DFT results

The (001) surface plane of niningerite (MgS) (7.8-Å-thick slab) was studied in LDA, where its ionization potential equals 5.93 eV.

An isolated sheet of BiSbTe₃ in No. 160 (layer count 3) was studied in PBE+D3(BJ) (remark: doubtful), where its ionization potential equals 4.67 eV.

Within r2SCAN, AlBN₂(112̄0) in No. 156 (7.1-Å-thick slab) is found to have an ionization potential of 5.12 eV.

Within r2SCAN, the (100) surface of GeSi2C2Sn in I-4m2 (3.5 Å film) is found to have an ionization potential of 3.93 eV.

An isolated sheet of orthorhombic GeSe (layer count 2) was studied in PBE, where its ionization potential equals 4.50 eV. When GeSe (orthorhombic (GeS-type, Pnma)) is measured, the ionisation energy is 5.47 eV (photoemission).

The (112̄0) surface plane of MgRuN₂ (magnesium ruthenium nitride) in No. 160 (9.8-Å-thick slab) was studied in PBE, where its ionization potential equals 3.80 eV.

Within PBE+D3, beta-Ge₃N₄(0001) (6.2-Å-thick slab) is found to have an ionization potential of 6.17 eV.

ordered Sc₀.₈In₀.₂N(100) in No. 12 (18.4-Å-thick slab) was studied in r2SCAN+D3(BJ), where its ionization potential equals 3.28 eV.